{"formula": "KNbO3", "sg": "Pm-3m", "xc": "vdW-DF3-opt2", "isotropic shear modulus [GPa]": 119, "isotropic Young's modulus [GPa]": 295, "isotropic Poisson's ratio": 0.237, "elastic constant C11 [GPa]": 409, "elastic constant C12 [GPa]": 75.0, "elastic constant C13 [GPa]": 75.0, "expt.": "C11 = 255 GPa (cubic, high-temperature cubic phase), C12 = 80 GPa (cubic, high-temperature cubic phase)"}
{"formula": "AlTa4C3", "sg": "No. 194", "xc": "PBEsol", "isotropic shear modulus [GPa]": 158, "isotropic Young's modulus [GPa]": 392, "isotropic Poisson's ratio": 0.240, "elastic constant C11 [GPa]": 477, "elastic constant C12 [GPa]": 137, "elastic constant C13 [GPa]": 150, "expt.": "shear modulus = 132 GPa, Young's modulus = 324 GPa, Poisson's ratio = 0.23 (β)"}
{"formula": "alpha-WB", "sg": "No. 141", "xc": "vdW-DF2", "isotropic shear modulus [GPa]": 169, "isotropic Young's modulus [GPa]": 429, "isotropic Poisson's ratio": 0.266, "elastic constant C11 [GPa]": 493, "elastic constant C12 [GPa]": 212, "elastic constant C13 [GPa]": 216, "expt.": "WB (β, orthorhombic Bf CrB-type, Cmcm): Young's modulus = 608 GPa"}
{"formula": "hcp Y", "sg": "No. 194", "xc": "SCAN", "isotropic shear modulus [GPa]": 27.4, "isotropic Young's modulus [GPa]": 67.0, "isotropic Poisson's ratio": 0.224, "elastic constant C11 [GPa]": 81.5, "elastic constant C12 [GPa]": 29.1, "elastic constant C13 [GPa]": 16.3, "expt.": "shear modulus = 25.5 GPa (α), Young's modulus = 63.3 GPa (low reliability), Poisson's ratio = 0.241 (275 K), C11 = 77.9 GPa, C12 = 28.5 GPa (hexagonal, single crystal, 298 K, adiabatic), C13 = 21 GPa (hcp, single crystal, 300 K)"}
{"formula": "Ni2SiO4", "sg": "No. 227", "xc": "rVV10", "isotropic shear modulus [GPa]": 87.9, "isotropic Young's modulus [GPa]": 230, "isotropic Poisson's ratio": 0.309, "elastic constant C11 [GPa]": 325, "elastic constant C12 [GPa]": 138, "elastic constant C13 [GPa]": 138, "expt.": "shear modulus = 106 GPa (spinel, single crystal, 298 K), C11 = 366 GPa (spinel, single crystal, 298 K), C12 = 155 GPa (single crystal, 293 K, Brillouin spectroscopy); Ni2SiO4 (olivine, Pnma): Poisson's ratio = 0.29 (single crystal, 298 K, Hill average of single-crystal constants, Brillouin scattering)"}
{"formula": "orthorhombic CoP", "xc": "r2SCAN+rVV10", "isotropic shear modulus [GPa]": 121, "isotropic Young's modulus [GPa]": 303, "isotropic Poisson's ratio": 0.254, "elastic constant C11 [GPa]": 391, "elastic constant C12 [GPa]": 131, "elastic constant C13 [GPa]": 118}
{"formula": "FeGeO6H6", "sg": "No. 1", "xc": "r2SCAN+rVV10", "isotropic shear modulus [GPa]": 53.1, "isotropic Young's modulus [GPa]": 133, "isotropic Poisson's ratio": 0.255}
{"formula": "chalcopyrite SnCdAs2", "sg": "No. 122", "xc": "HSE06", "isotropic shear modulus [GPa]": 26.9, "isotropic Young's modulus [GPa]": 69.3, "isotropic Poisson's ratio": 0.290, "elastic constant C11 [GPa]": 78.8, "elastic constant C12 [GPa]": 42.8, "elastic constant C13 [GPa]": 43.4, "expt.": "Young's modulus = 75 GPa"}
{"formula": "NbRh3", "sg": "Pm-3m", "xc": "revPBE", "isotropic shear modulus [GPa]": 144, "isotropic Young's modulus [GPa]": 360, "isotropic Poisson's ratio": 0.252, "elastic constant C11 [GPa]": 385, "elastic constant C12 [GPa]": 170, "elastic constant C13 [GPa]": 170}
{"formula": "θ-Al2Cu", "xc": "OFR2", "isotropic shear modulus [GPa]": 40.9, "isotropic Young's modulus [GPa]": 109, "isotropic Poisson's ratio": 0.335, "elastic constant C11 [GPa]": 191, "elastic constant C12 [GPa]": 72.0, "elastic constant C13 [GPa]": 63.5, "expt.": "shear modulus = 41.4 GPa (4.2 K, ultrasonic pulse-echo), Young's modulus = 103 GPa, Poisson's ratio = 0.34"}
{"formula": "matlockite-type SrClF", "xc": "RPBE", "isotropic shear modulus [GPa]": 17.8, "isotropic Young's modulus [GPa]": 46.2, "isotropic Poisson's ratio": 0.297, "elastic constant C11 [GPa]": 68.6, "elastic constant C12 [GPa]": 20.8, "elastic constant C13 [GPa]": 29.8, "expt.": "C11 = 93.8 GPa (ultrasonic and Brillouin scattering), C12 = 29.6 GPa (ultrasonic and Brillouin scattering)"}
{"formula": "Cu3YBa2O7", "sg": "No. 47", "xc": "PBE+D3", "isotropic shear modulus [GPa]": 59.2, "isotropic Young's modulus [GPa]": 153, "isotropic Poisson's ratio": 0.290, "elastic constant C11 [GPa]": 224, "elastic constant C12 [GPa]": 122, "elastic constant C13 [GPa]": 67.6, "expt.": "shear modulus = 38.9 GPa (207 K, bulk YBCO with microcracks), Young's modulus = 157.9 GPa (powder, 0 K, ultrasonic pulse-echo), Poisson's ratio = 0.21 (ceramic, oxygen content 7-x)"}
{"formula": "delta-AlO2H", "sg": "No. 31", "xc": "vdW-DF-cx", "isotropic shear modulus [GPa]": 146, "isotropic Young's modulus [GPa]": 341, "isotropic Poisson's ratio": 0.170, "elastic constant C11 [GPa]": 410, "elastic constant C12 [GPa]": 71.7, "elastic constant C13 [GPa]": 91.3, "expt.": "shear modulus = 145.2 GPa (single crystal, Brillouin scattering)"}
{"formula": "Ti5Si3", "sg": "No. 193", "xc": "rVV10", "isotropic shear modulus [GPa]": 92.8, "isotropic Young's modulus [GPa]": 228, "isotropic Poisson's ratio": 0.228, "elastic constant C11 [GPa]": 280, "elastic constant C12 [GPa]": 112, "elastic constant C13 [GPa]": 53.1, "expt.": "shear modulus = 96 GPa (single crystal, Hill average of elastic constants measured by resonance), Young's modulus = 234 GPa (single crystal, Hill average of elastic constants measured by resonance), Poisson's ratio = 0.22 (hexagonal D88 (Mn5Si3 type), single crystal, derived from measured single-crystal elastic constants), C11 = 285 GPa (hexagonal Ti5Si3, 298 K), C12 = 106 GPa (single crystal, rectangular parallelepiped resonance), C13 = 53 GPa"}
{"formula": "orthorhombic AlSmO3", "xc": "revPBE+D3", "isotropic shear modulus [GPa]": 116, "isotropic Young's modulus [GPa]": 289, "isotropic Poisson's ratio": 0.240, "elastic constant C11 [GPa]": 289, "elastic constant C12 [GPa]": 100, "elastic constant C13 [GPa]": 109, "expt.": "shear modulus = 123 GPa (perovskite, isotropic aggregate)"}
{"formula": "AlPrO3", "sg": "No. 167", "xc": "B3LYP", "isotropic shear modulus [GPa]": 121, "isotropic Young's modulus [GPa]": 300, "isotropic Poisson's ratio": 0.241, "elastic constant C11 [GPa]": 360, "elastic constant C12 [GPa]": 124, "elastic constant C13 [GPa]": 89.4}
{"formula": "BaFeSi4O10", "sg": "P4/ncc", "xc": "r2SCAN+D3", "remark": "D3 may have made this false", "isotropic shear modulus [GPa]": 28.2, "isotropic Young's modulus [GPa]": 76.8, "isotropic Poisson's ratio": 0.361, "elastic constant C11 [GPa]": 162, "elastic constant C12 [GPa]": 104, "elastic constant C13 [GPa]": 63.4}
{"formula": "Pb5Ge3O11", "sg": "No. 143", "xc": "PBE+D3", "isotropic shear modulus [GPa]": 21.0, "isotropic Young's modulus [GPa]": 50.7, "isotropic Poisson's ratio": 0.205, "elastic constant C11 [GPa]": 54.5, "elastic constant C12 [GPa]": 18.0, "elastic constant C13 [GPa]": 8.8, "expt.": "shear modulus = 23.91 GPa (trigonal, single crystal, 298 K, Hill average of single-crystal constants, adiabatic, resonance), Poisson's ratio = 0.248 (trigonal, single crystal, 298 K, Hill average of single-crystal constants, adiabatic, resonance), C11 = 68 GPa (298 K, ultrasonic), C12 = 25.2 GPa (298 K, ultrasonic pulse superposition), C13 = 18.9 GPa (298 K, ultrasonic)"}
{"formula": "rock-salt SrTe", "sg": "Fm-3m", "xc": "PBE0", "isotropic shear modulus [GPa]": 21.8, "isotropic Young's modulus [GPa]": 54.0, "isotropic Poisson's ratio": 0.238, "elastic constant C11 [GPa]": 80.1, "elastic constant C12 [GPa]": 11.5, "elastic constant C13 [GPa]": 11.5}
{"formula": "B31 NiSi", "xc": "vdW-DF-cx", "isotropic shear modulus [GPa]": 84.3, "isotropic Young's modulus [GPa]": 218, "isotropic Poisson's ratio": 0.296, "elastic constant C11 [GPa]": 282, "elastic constant C12 [GPa]": 175, "elastic constant C13 [GPa]": 100, "expt.": "NiSi (Pnma): Young's modulus = 132 GPa (average for polycrystalline thin film)"}
{"formula": "η-Ni2Ti4O", "xc": "vdW-DF-cx", "isotropic shear modulus [GPa]": 69.9, "isotropic Young's modulus [GPa]": 186, "isotropic Poisson's ratio": 0.331, "elastic constant C11 [GPa]": 276, "elastic constant C12 [GPa]": 138, "elastic constant C13 [GPa]": 138, "expt.": "Ni2Ti4O (phase not stated): Young's modulus = 261.9 GPa (reaction phase in brazed joint, nanoindentation)"}
{"formula": "NaVSi2O6", "sg": "C2/c", "xc": "r2SCAN", "isotropic shear modulus [GPa]": 75.3, "isotropic Young's modulus [GPa]": 188, "isotropic Poisson's ratio": 0.249, "elastic constant C11 [GPa]": 232, "elastic constant C12 [GPa]": 93.4, "elastic constant C13 [GPa]": 54.6}
{"formula": "hexagonal close-packed Tl", "xc": "r2SCAN+rVV10", "isotropic shear modulus [GPa]": 6.73, "isotropic Young's modulus [GPa]": 19.0, "isotropic Poisson's ratio": 0.414, "elastic constant C11 [GPa]": 42.6, "elastic constant C12 [GPa]": 34.8, "elastic constant C13 [GPa]": 30.2, "expt.": "shear modulus = 2.8 GPa (hexagonal), Young's modulus = 8.27 GPa, Poisson's ratio = 0.45 (polycrystal, 295 K), C11 = 40.8 GPa (single crystal, 300 K, ultrasonic pulse-echo), C12 = 35.4 GPa (single crystal, 300 K, ultrasonic pulse-echo), C13 = 29.9 GPa (hexagonal, single crystal, 298 K)"}
{"formula": "half-Heusler SnNiHf", "sg": "No. 216", "xc": "PBE", "isotropic shear modulus [GPa]": 77.3, "isotropic Young's modulus [GPa]": 193, "isotropic Poisson's ratio": 0.247, "elastic constant C11 [GPa]": 238, "elastic constant C12 [GPa]": 70.9, "elastic constant C13 [GPa]": 70.9, "expt.": "shear modulus = 65.9 GPa (half-Heusler, isotropic polycrystal, printed as c44, RUS), Young's modulus = 161.1 GPa (half-Heusler, polycrystal, RUS), Poisson's ratio = 0.223 (half-Heusler, polycrystal, hot-pressed)"}
{"formula": "szomolnokite (FeSO4·H2O)", "sg": "C2/c", "xc": "LDA", "isotropic shear modulus [GPa]": 28.3, "isotropic Young's modulus [GPa]": 74.4, "isotropic Poisson's ratio": 0.313, "elastic constant C11 [GPa]": 188, "elastic constant C12 [GPa]": 79.3, "elastic constant C13 [GPa]": 45.9}
{"formula": "alpha-CsCl", "xc": "rVV10", "isotropic shear modulus [GPa]": 12.2, "isotropic Young's modulus [GPa]": 30.8, "isotropic Poisson's ratio": 0.265, "elastic constant C11 [GPa]": 40.5, "elastic constant C12 [GPa]": 12.5, "elastic constant C13 [GPa]": 12.5, "expt.": "shear modulus = 10.14 GPa (CsCl type, 286 K, Hill average from single-crystal constants, ultrasonic pulse), Young's modulus = 25 GPa (cubic, polycrystal, 293 K), Poisson's ratio = 0.265 (CsCl type, 286 K, Hill average from single-crystal constants, ultrasonic pulse), C11 = 36.83 GPa (CsCl type, single crystal, 286 K, adiabatic), C12 = 9.2 GPa (cesium chloride)"}
{"formula": "spinel MnFe2O4", "sg": "Fd-3m", "xc": "PBE0", "isotropic shear modulus [GPa]": 67.3, "isotropic Young's modulus [GPa]": 179, "isotropic Poisson's ratio": 0.330, "elastic constant C11 [GPa]": 234, "elastic constant C12 [GPa]": 146, "elastic constant C13 [GPa]": 146}
{"formula": "C15 TaV2", "sg": "Fd-3m", "xc": "r2SCAN", "isotropic shear modulus [GPa]": 31.7, "isotropic Young's modulus [GPa]": 90.5, "elastic constant C11 [GPa]": 266, "elastic constant C12 [GPa]": 177, "elastic constant C13 [GPa]": 177, "elastic constant C33 [GPa]": 266, "expt.": "shear modulus = 47.8 GPa (10 K, resonant ultrasound spectroscopy); TaV2 (alloy, Im-3m): Young's modulus = 143.8 GPa (295 K, resonant ultrasound spectroscopy)"}
{"formula": "Ru4LaP12", "sg": "No. 204", "xc": "revPBE+D3", "isotropic shear modulus [GPa]": 108, "isotropic Young's modulus [GPa]": 272, "isotropic Poisson's ratio": 0.256, "elastic constant C11 [GPa]": 328, "elastic constant C12 [GPa]": 115, "elastic constant C13 [GPa]": 115}
{"formula": "rocksalt HfN", "sg": "No. 225", "xc": "RPBE", "isotropic shear modulus [GPa]": 145, "isotropic Young's modulus [GPa]": 364, "isotropic Poisson's ratio": 0.259, "elastic constant C11 [GPa]": 538, "elastic constant C12 [GPa]": 108, "elastic constant C13 [GPa]": 108, "expt.": "shear modulus = 202 GPa (cubic), Young's modulus = 420 GPa (ceramic, 298 K, stoichiometric, porosity unknown), Poisson's ratio = 0.28 (sound velocity), C11 = 679 GPa (rock salt), C12 = 119 GPa (295 K, neutron scattering)"}
{"formula": "CsCl-type FeTi", "xc": "optB86b-vdW", "isotropic shear modulus [GPa]": 101, "isotropic Young's modulus [GPa]": 259, "isotropic Poisson's ratio": 0.287, "elastic constant C11 [GPa]": 403, "elastic constant C12 [GPa]": 103, "elastic constant C13 [GPa]": 103, "expt.": "C11 = 310 GPa (B2 (CsCl type), ultrasonic resonance and velocity), C12 = 86 GPa (B2 (CsCl type), ultrasonic resonance and velocity)"}
{"formula": "hcp Re", "xc": "LDA", "isotropic shear modulus [GPa]": 194, "isotropic Young's modulus [GPa]": 502, "isotropic Poisson's ratio": 0.295, "elastic constant C11 [GPa]": 676, "elastic constant C12 [GPa]": 302, "elastic constant C13 [GPa]": 244, "expt.": "shear modulus = 178 GPa, Young's modulus = 469 GPa (297 K), Poisson's ratio = 0.26 (polycrystal, 298 K), C11 = 612.6 GPa (single crystal, 298 K, adiabatic), C12 = 277 GPa (hexagonal, single crystal, 293 K, ultrasonic), C13 = 207.8 GPa (hexagonal, single crystal, 298 K)"}